DFT results

1. D022 VAl3 [I4/mmm], +0.5% biaxial strain in the (110) plane: r²SCAN-L average volume per atom 14.4 Å³/atom
2. AgAlSnTe3S [P1]: DFT-r2SCAN average volume per atom 31.6 Å³/atom
3. BaZnBO3F [#174], +3% equibiaxial strain in (11-20): r²SCAN+D3(BJ)-ATM average volume per atom 14.0 Å³/atom [experiment: unstrained BaZnBO3F (P-6): volume = 13.59 Å³/atom (diffraction)]
4. cubic perovskite BaFeO3, -1.2% equibiaxial strain in (111): HISS average volume per atom 11.9 Å³/atom [experiment: unstrained BaFeO3 (R3m): volume = 13.08 Å³/atom (293 K, diffraction)]
5. WMo2C3 [Amm2]: DFT-r2SCAN average volume per atom 10.4 Å³/atom
6. Ag2PbI4 [#12]: PET-MAD-S 1.6 (machine-learned potential) average volume per atom 38.7 Å³/atom
7. ordered Mg0.75Zn0.25Se [#8]: DFT-PBEsol average volume per atom 25.2 Å³/atom
8. fluorine (F) [#12], at 3 gigapascals: rVV10 average volume per atom 11.7 Å³/atom